β-potassium sulphate by PBE+D3 => K0 32 GPa
ZrSiO4 (space group I41/amd) by LAK => calculated min. direct gap 5.35 eV
pyrite-type platinum diarsenide, r2SCAN-optimized structure by B3LYP => calculated min. direct gap 1.61 eV
LiBa4Ta3O12 (space group P63mc, hexagonal) by BLYP => low-frequency dielectric constant 64; vs measured: LiBa4Ta3O12 (8H): static permittivity = 28 (polycrystal, 298 K)
Ba2V2Te2O11 (space group P21/m, monoclinic) by r2SCAN0 => volume 16 A^3/atom; vs measured: volume = 16.18 Å³/atom (293 K, diffraction)
B27 iron monoboride by r2SCAN0 => ΔEf -0.2 eV atom⁻¹; vs measured: formation enthalpy = -71.1 kJ/mol (298 K)
hexagonal erbium disilicide by PBE => cell length a 4.095 Å, cell parameter along the c axis 3.873 Å; vs measured: a = 3.78 Å (hexagonal)
Rb5Li6B11O22 (space group C2) by rVV10 => calculated bandgap energy 4.1 eV
Ba5Ta4O15 (space group P-3m1, trigonal) by RPBE => calculated bandgap energy 3.2 eV; vs measured: band gap = 3.98 eV (powder, UV-vis diffuse reflectance)
alpha-Bi2O3 (space group P21/c) by PBEsol => ΔEf -1.3 eV atom⁻¹; vs measured: formation enthalpy = -137.1 kcal/mol, or -1.189 eV/atom (291 K)
LaTi2Al20 (space group Fd-3m) by vdW-DF2 => volume 18 A^3/atom; vs measured: volume = 17.52 Å³/atom (298 K, diffraction)
calcite-type magnesium carbonate by PBE0 => ΔEf -2.1 eV atom⁻¹; vs measured: formation enthalpy = -268 kcal/mol (298 K)